Computed values

With PBE, we obtain for RuNiCu2 (space group Pmm2) a density of 9.694 g/cm³, a mean distance to the nearest neighbour of 2.542 Å, a lattice constant a of 2.552 Å, a lattice constant b of 3.674 Å, a lattice constant c of 5.240 Å and a mean distance from the Ru site to its 12 nearest neighbours of 2.592 Å.
With PBE+D3(BJ), we obtain for Al2SSe (space group No. 187) (+0.75% biaxial strain parallel to (0001)) (remark: without LO-TO splitting) a top optical phonon of 479 cm-1.
Calculations on LuNiP (space group No. 216) with PET-OMat-S+D3(BJ) (machine-learned potential) (remark: without LO-TO splitting) yield a top optical phonon of 264 cm-1.
Calculations on GeO7Sc2Si (space group No. 8) with MACE-MPA-0 (machine-learned potential) yield a bulk modulus of 148 GPa.
Calculations on BN2Sc (space group No. 156) with rev-vdW-DF2 yield a mean electron mass of 1.01 m_e.
With PBE, we obtain for Ni3Sm2Sn (space group No. 194) a lattice constant a of 5.495 Å and a lattice constant c of 8.330 Å.
With PBEsol, we obtain for S4Se3Zn7 (space group No. 160) (-2.4% biaxial strain parallel to (0001)) a computed smallest direct gap of 1.272 eV.
Measurements on unstrained AlLaO3 (Pm-3m) find a volume of 11.11 Å³/atom (diffraction). With PBEsol, we obtain for cubic AlLaO3 (-3% [110] uniaxial strain) a volume of 11 Å³/atom.
With LDA, we obtain for CNTi2 (space group No. 65) (under +4.5% shear between [100] and [010]) a density of states within about 0.4 eV of the Fermi level of 0.311 states/eV per atom.
When ClCs (Pm-3m) at ambient pressure is measured, the band gap is 8.2 eV. With GW (G0W0@PBE), we obtain for NaCl-type ClCs (at p = 4 GPa) a computed smallest direct gap of 7.646 eV.
With r2SCAN, we obtain for NbWAs2P2 (space group Cm) (-1.5% uniaxial strain along [001]) a volume of 17 Å³/atom.
With PBE, we obtain for HfO6Si2 (space group No. 21) (under +1.8% shear between [100] and [010]) a mean electron mass of 0.59 m_e.